First-principles data

formula & space group & system & functional & remark & calculated band gap [eV] & experimental value \\
\hline
MgZnO2 & Pmmn & - & HSE06 & - & 4.20 & Mg0.5Zn0.5O (alloy): band gap 4.5 eV (film, metastable solid solution) \\
LiLu2NbO6 & #14 & +0.8% (010) biaxial strain & HISS+SOC & - & 6.00 & - \\
CoNi2Cu3Al6 & #6 & ε_biax = +4.5% in the (001) plane, all other strains zero & HSE06 & - & 0.00 & - \\
Li2PtH6 & Fm-3m & -1% uniaxial strain along [110] & HSE06 & - & 3.78 & - \\
C8H10 & Pbca & - & rVV10 & - & 5.33 & - \\
TaV2Rh3Ni6 & C2/m & - & LDA & - & 0.00 & - \\
RuCuF6 & P-31c & on the lattice of RuAgF6 & BEEF-vdW & doubtful: the gap is so narrow that the bands may be crossed or inverted & 0.08 & - \\
C24H12Cl4N4O2S8 & P-1 & at 2 GPa & r2SCAN+D4 & - & 0.00 & - \\
Zr3VMoC5 & #8 & - & MS0 & - & 0.00 & - \\
Al2SSe2 & #109 & P = 4 GPa & PBEsol+SOC & - & 2.15 & - \\
CuInSeS & Cc & - & HSE06 & - & 1.03 & CuInSeS (I-42d): band gap 1.25 eV (powder, diffuse reflectance) \\
MoPt2 & #71 & -1% (010) biaxial strain & r2SCAN+SOC & - & 0.00 & - \\
Ta2Ni5Pd5 & #47 & - & MS-PBEl & - & 0.00 & - \\
Y3RhPd2Ga3 & P-62m & on the lattice of Sc3RhPd2Ga3 & LDA & - & 0.00 & - \\
β-CuCNS & #160 & +1.6% [11-20] uniaxial strain, lateral dimensions fixed & DSH & - & 4.68 & unstrained CuCNS (beta, hexagonal (rhombohedral), R3m): band gap 3.6 eV (powder, UV-visible absorption) \\
PbNbS3 & #221 & - & r2SCAN & - & 0.00 & PbNbS3 (tetragonal): band gap 0 eV (a metal, no gap) \\
1T-TaS2 & #164 & [11-20] axis strained uniaxially by -1.5% & rev-vdW-DF2 & - & 0.00 & - \\
Ta12RhAuSb2 & #25 & ε_biax = +1.6% in the (001) plane, all other strains zero & HSE06 & - & 0.00 & - \\
C12H12N2Te2 & P-1 & at 2 GPa & HISS & - & 2.15 & - \\
K3Ag3SbAs & R3m & at 3 GPa & HISS & - & 1.74 & - \\
MoRu8 & #139 & - & HSE03 & - & 0.00 & - \\
W2AlInS8 & #8 & - & HSE12s & - & 0.66 & - \\
SnO2 & P21/c & - & r2SCAN & - & 1.11 & SnO2 (phase not stated): band gap 3.5 eV (before swift heavy ion irradiation) \\
NiAg3O6 & #65 & same cell size and shape as NiCu3O6 & HSE06 & - & 0.00 & - \\
C10H10Fe & P21/c & at 2 GPa & HSE06+D3 & - & 4.88 & - \\
La2CuAu3Sb4 & #115 & - & PBEsol & - & 0.00 & - \\
AgGe2As3 & #9 & - & r2SCAN & - & 0.00 & - \\
Cd5MgSe4Te2 & #156 & [11-20] axis strained uniaxially by +1.6% & HSE06 & - & 1.03 & - \\
La3AlO6 & #148 & P = 9 GPa & B3LYP & - & 5.78 & - \\
C5H6O2 & P21/c & at 3 GPa & r2SCAN & - & 2.88 & - \\
antiperovskite Sr3GeO & #62 & - & LDA & - & 0.20 & - \\
ZnIn4P4S & #160 & - & LDA & - & 0.47 & - \\